| Crystal | Space group | System | Method | Remark | Result | lab value |
|---|---|---|---|---|---|---|
| Mo7Co | Im-3m | - | HSE06 | - | electronic density of states near the Fermi level (within about 0.2 eV) 0.470 states/eV per atom; spin polarization near the Fermi level 28.35 %; maximum spin magnetic moment on a single atom 2.040 μ_B | - |
| HfTiTe4 | P2/m | - | vdW-DF-cx | - | electronic density of states near the Fermi level (within about 0.2 eV) 0.381 states/eV per atom | - |
| Cu4InAl | C2/m | - | MVS | - | electronic density of states near the Fermi level (within about 0.2 eV) 0.208 states/eV per atom | - |
| γ′-trinickel aluminide | Pm-3m | - | HSE06 | - | electronic density of states near the Fermi level (within about 0.2 eV) 0.212 states/eV per atom; spin polarization near the Fermi level 18.12 %; maximum spin magnetic moment on a single atom 0.556 μ_B | ordered moment 0.075 μB (cubic Cu3Au type (L1_2), for Ni, magnetisation) |
| MgCrCo2B4 | Pmmm | - | SOGGA | - | electronic density of states near the Fermi level (within about 0.2 eV) 0.503 states/eV per atom | - |
| Sc2PSe | Pmmn | on the lattice of Sc2AsSe | HSE06 | - | electronic density of states near the Fermi level (within about 0.2 eV) 0.277 states/eV per atom; Hill-averaged shear modulus GH 57.35 GPa; E_VRH 138.2 GPa; ν_VRH 0.205; polycrystalline longitudinal sound velocity 6.151 km s⁻¹; speed of sound (shear waves, polycrystal) 3.748 km s⁻¹ | - |
| Sn3Te4 | R-3m | - | rVV10 | - | electronic density of states near the Fermi level (within about 0.2 eV) 0.344 states/eV per atom | - |
| Hf4NbC3N2 | R-3m | - | OFR2 | - | electronic density of states near the Fermi level (within about 0.2 eV) 0.220 states/eV per atom | - |
| Mo2V2C3 | R3m | under 16 GPa pressure | MS-PBEl | - | electronic density of states near the Fermi level (within about 0.2 eV) 0.541 states/eV per atom | - |
| Co3GaC | Pm-3m | - | HSEsol+SOC | doubtful: the average over energy may be far from the value at the Fermi level itself, and can even change the other way | electronic density of states near the Fermi level (within about 0.2 eV) 0.173 states/eV per atom | - |
| Sc4Sb3Se | Pmm2 | - | AM05 | - | electronic density of states near the Fermi level (within about 0.2 eV) 0.432 states/eV per atom | - |
| tetragonal rutile vanadium dioxide | - | under +3% shear between [001] and [100] | r²SCAN+D3(BJ) | - | electronic density of states near the Fermi level (within about 0.2 eV) 0.453 states/eV per atom; spin polarization near the Fermi level 100 %; maximum spin magnetic moment on a single atom 0.950 μ_B; E(ε) − E(0) 3.648 meV atom⁻¹; shearing stress 4.004 GPa | - |